First-principles data

When PtScLiSi (space group F-43m) is calculated with WC, the E_form is -0.94 eV per atom. When Y2Se3 (space group Fddd) (using the Y2S3 cell parameters) is calculated with PBEsol (remark: without LO-TO splitting), the highest phonon wavenumber at q = 0 (without LO–TO splitting) is 252 cm-1. We ran HISS on Ru6WNbSi4 (space group I4/mmm) and found that its theoretical energy band gap is 0.00 eV. When GaNb2C MAX phase (space group P63/mmc) ((0001) biaxial strain, ε = -1.5%) is calculated with LDA, the electronic density of states near the Fermi level (within about 0.2 eV) is 0.424 states/eV per atom. We ran optB88-vdW on β-GaS (space group P63/mmc) (+3% uniaxial strain along [11-20], other dimensions held) and found that its strain energy is 6.239 meV/atom and its uniaxial stress σ (positive in tension) is 2.907 GPa. We ran HSE06 on ordered AuCd0.5Zn0.5 (space group P4/mmm) and found that its theoretical energy band gap is 0.00 eV. We ran MS-B86bl on ZnFeMn2 (space group F-43m) (remark: doubtful: it includes the strain energy of another functional's geometry) and found that its E_form is 0.24 eV per atom. When TiV2C2 (space group C2/m) is calculated with r2SCAN, the electronic density of states near the Fermi level (within about 0.4 eV) is 0.417 states/eV per atom and the max. Γ phonon freq. (computed cell) is 714.0 cm-1. We ran rMS-RPBEl on BiHgAs (space group P3m1) and found that its volume per atom is 28.2 Å^3/atom. We ran PBEsol on NbNaO2 (space group R3m) and found that its volume per atom is 10.9 Å^3/atom. As measured, NbNaO2 (P63/mmc) has a volume of 11.01 Å³/atom (diffraction). We ran r2SCAN on Rb2PbCd2S4 (space group C2/m) and found that its E_form is -1.00 eV per atom. When ordered In0.5Ga0.5P0.5As0.5 (space group P3m1) is calculated with BEEF-vdW, the theoretical energy band gap is 0.00 eV.